With HSE06@PBE, we obtain for the (010) surface of GaAl2P3 (Cc) (5.8 Å film) a calculated smallest direct gap of 1.115 eV.
In the lab, bulk KSbS2 (C2/c) shows a band gap of 1.67 eV (polycrystal, 300 K, database entry flagged as not calculated). With PBEsol, we obtain for the (001) surface of KSbS2 (C2/c) (8.8 Å film) a calculated smallest direct gap of 1.189 eV.
Experimentally, bulk LaNbO4 (monoclinic fergusonite, C2/c) has a band gap of 4.35 eV (powder, UV-vis diffuse reflectance). With PBE, we obtain for the (001) surface of LaNbO4 (I41/a) (8.8 Å film) a calculated smallest direct gap of 4.000 eV.
With LDA, we obtain for AlBCO (P3m1) a calculated smallest direct gap of 1.654 eV.
Experiment gives AlP (F-43m) a smallest direct gap of 3.6 eV (298 K). With HSE06@PBE, we obtain for wurtzite AlP a calculated smallest direct gap of 3.224 eV.
Experiment gives bulk LiZnN (F-43m) a band gap of 1.98 eV (photoacoustic spectroscopy). With PBE, we obtain for a LiZnN(110) slab (F-43m, cubic) (thickness t = 8.7 Å) a calculated smallest direct gap of 0.554 eV.
With HSE06, we obtain for a zincblende SiGe(110) slab (hydrogen-terminated film, 4.0 Å thick) a calculated smallest direct gap of 2.905 eV.
Calculations on an Al2NP(11-20) slab (P3m1, trigonal) (thickness t = 5.2 Å) with HSE06 yield a calculated smallest direct gap of 2.490 eV.
Calculations on PbZnO2 (P4mm, tetragonal) with rVV10 yield a calculated smallest direct gap of 1.722 eV.
With PBE0@PBE, we obtain for an atomically thin sheet of Hf2S3Se (Cm, monoclinic) (2-layer slab) a calculated smallest direct gap of 2.514 eV.
In the lab, bulk BeO (P63mc) shows a band gap of 10.4 eV. Calculations on a (11-20)-oriented surface of bromellite (BeO) (thickness t = 13.5 Å) with PBE0@PBE yield a calculated smallest direct gap of 8.372 eV.
As measured, BN (hexagonal layered, P63/mmc) has a smallest direct gap of 6.36 eV (film, 300 K, photocurrent excitation spectroscopy). Calculations on the (11-20) surface of w-BN (P63mc) (8.9 Å film) with HSE06 yield a calculated smallest direct gap of 5.737 eV.